Simulation summary

Task: estimate the PBEsol result for L12 TiCo3 (pressure: 16 GPa) (remark: doubtful).
Answer: DOS within ~0.2 eV of E_F 1.196 states/eV per atom, spin polarisation in the vicinity of the Fermi level -14.22 % and maximum local spin moment 0.123 Bohr magnetons

Task: estimate the GFN1-xTB (tight binding) result for PbGe7 (Pmm2, No. 25) (remark: without LO-TO splitting).
Answer: highest Γ-point phonon frequency 223 cm⁻¹

Task: estimate the PBE result for GeSi2C3 (C2/m, No. 12).
Answer: DOS within ~0.4 eV of E_F 0.181 states/eV per atom

Task: estimate the LDA result for Ti2AgIn (P4mm, No. 99) (under uniaxial strain of -1% in the [100] direction) (remark: without LO-TO splitting).
Answer: highest Γ-point phonon frequency 272 cm⁻¹

Task: estimate the LDA result for TiNi3GeSi3 (Pm, No. 6).
Answer: DOS within ~0.2 eV of E_F 0.545 states/eV per atom

Q: What does GFN1-xTB (tight binding) give for CuPt-type InGaP2 (-1.2% isotropic strain within the (10-10) plane)?
A: The strain energy per atom is 2.870 meV/atom and the ⟨σ_∥⟩ (tension positive) is -1.603 GPa.

Q: What does LCBOP (force field) give for a 2D sheet of C (biaxially strained in plane by +0.8%)?
A: The lowest zone-centre optic mode frequency (negative when imaginary) is 825.5 cm⁻¹.

Task: estimate the PBEsol result for A15 Mo3Si (Pm-3n) (-3% biaxial strain in the (110) plane) (remark: doubtful).
Answer: DOS within ~0.2 eV of E_F 0.397 states/eV per atom

Q: What does optB88-vdW give for BN (Fm-3m, No. 225)?
A: The average volume per atom is 5.5 Å³/atom.
Experimentally, BN (F-43m) has a volume of 5.91 Å³/atom (diffraction).

Task: estimate the PBE+D3(BJ) result for Sn3Se4Te2 (P-3m1, No. 164).
Answer: theoretical density 6.339 g/cm^3, average distance from each atom to its closest neighbor 2.809 Å, cell parameter a 3.906 Å, unit-cell edge length c 18.38 Å and average Sn-site bond length (6 nearest neighbors) 2.810 Å

Task: estimate the PBE+U result for Ni2SiO5 (Cmc2_1, No. 36).
Answer: theoretical E_g sampled on the k-grid (possibly larger than the full-zone gap, set to 0 when less than 0.1 eV) 0.00 eV

Q: What does CHGNet 0.3.0 (machine-learned potential) give for NiCu2Zn (P4/mmm) (+1.6% uniaxial strain along [110])?
A: The strain energy per atom is 1.104 meV/atom and the uniaxial normal stress (compression negative) is 1.762 GPa.

Task: estimate the PBE result for Co4N (P-43m, No. 215).
Answer: spin polarisation in the vicinity of the Fermi level -35.25 % and maximum local spin moment 1.098 Bohr magnetons
In experiments on Co4N (Pm-3m), the ordered moment is 1.48 μB (film, for Co, 300 K, XMCD).

Task: estimate the PBE result for LaIn2Sn (P4/mmm) (+1.5% biaxial strain in the (110) plane, other dimensions held).
Answer: strain energy per atom 4.391 meV/atom and ⟨σ_∥⟩ (tension positive) 1.643 GPa

Task: estimate the PBEsol result for Ta2NbPN2 (Pm, No. 6).
Answer: formation enthalpy -0.97 eV atom⁻¹

Task: estimate the PBE result for MgZnO2 (R3m, No. 160) (+1.6% isotropic strain within the (0001) plane).
Answer: average volume per atom 12.5 Å³/atom